Computed values

CsCl-type YAg was studied in DFT-PBEsol, where its density of states within about 0.2 eV of the Fermi level equals 0.650 states/eV per atom, its mean Fermi velocity equals 5.443 10⁵ m/s, its shear modulus (Hill average) equals 32.57 GPa, its Young's modulus (Hill average) equals 85.35 GPa, its elastic constant C11 equals 108.9 GPa and its elastic constant C12 equals 58.08 GPa. In experiments on it, the C11 is 102.4 GPa (300 K, experiment quoted from Morris et al. 2004) and the C12 is 54 GPa (300 K, experiment quoted from Morris et al. 2004).